First-principles data

tetragonal SrMoO4 by r²SCAN+D4 => sound velocity, longitudinal 5.13 km s⁻¹, transverse sound velocity v_t 2.79 km s⁻¹, characteristic Debye temperature Θ 377 K; vs experiment: longitudinal speed of sound = 5.079 km/s (Hill average from single-crystal elastic constants, ultrasonic pulse), transverse speed of sound = 2.712 km/s (Hill average from single-crystal elastic constants, ultrasonic pulse), Debye temperature = 252 K (scheelite, from elastic constants)
V2AlC MAX phase by DFT (LDA) => sound velocity, longitudinal 8.72 km s⁻¹, transverse sound velocity v_t 5.36 km s⁻¹, characteristic Debye temperature Θ 781 K; vs experiment: longitudinal speed of sound = 7.989 km/s (polycrystal, ultrasonic speeds of sound), transverse speed of sound = 4.913 km/s (polycrystal, ultrasonic speeds of sound), Debye temperature = 696 K (211 MAX phase, from elastic constants)